First-principles data

At the SevenNet-l3i5+D3(BJ) (machine-learned potential) level, the (11-20) surface of Sc2O3 (space group R3m) (8.5 Å film) shows a surface energy σ of 1.04 J/m². According to HSEsol, the hexagonal GeO2(0001) surface (5.8-Å-thick slab) has a computed band gap of 3.43 eV. When bulk GeO2 (hexagonal, quartz type, P3121) is measured, the band gap is 6.6 eV. According to HSE06@PBE, a 2D sheet of Bi2S3 (space group No. 166) (2-layer-thick film) has a computed band gap of 1.42 eV. In experiments on bulk Bi2S3 (orthorhombic, Pnma), the band gap is 1.3 eV. At the DFT (r2SCAN) level, Ta at the W position (site 1 of 2) in W3MoSi8 (space group No. 65) (sublattice concentration 1/9) (remark: doubtful) shows a substitution energy E_sub of -0.05 eV. At the DFT (PBE) level, the HfVO4(010) surface (space group No. 65) (13.3-Å-thick slab) (remark: doubtful) shows a spin polarisation near the Fermi level of 100 %. At the DFT (PBE) level, the beta-CoAl(110) surface (4.0-Å-thick slab) shows a mean distance to the closest neighbouring atom of 2.472 Å, a slab thickness d between the centres of the outermost atoms of 2.184 Å and a shortest interatomic contact of 2.472 Å. According to rSCAN, a 2D sheet of 2H-WSSe (1-layer slab) has a computed band gap of 1.92 eV. Experiment gives WSSe (P3m1) an optical gap of 1.84 eV (film, 1 layer, photoluminescence band centre). At the PBE+D3(BJ) level, Bi2Sb2STe2Se3 (space group Cm) shows a mixing energy relative to Bi2Sb2STe5 and Bi2Sb2SSe5 in the C2/m structure of -9.785 meV/atom.